DFT results

crystal, space group, case, theory, volume [Å³ per atom], measured
monoclinic Ni1 Pd1 Sn2, P21/m, at 6 GPa, optB88-vdW, 18.3, -
hexagonal Au1 Sc1 Sn1, P63/mmc, -, PBEsol, 20.2, Au1 Sc1 Sn1 (F-43m): volume = 22.04 Å³/atom (diffraction)
rhombohedral F6 I1 Tl1, R-3m, -, PBEsol, 18.8, -
rhombohedral Ag2 Br6 Te1, R-3, "R3-ordered, unlike-pair fraction 67%", rev-vdW-DF2, 29.1, -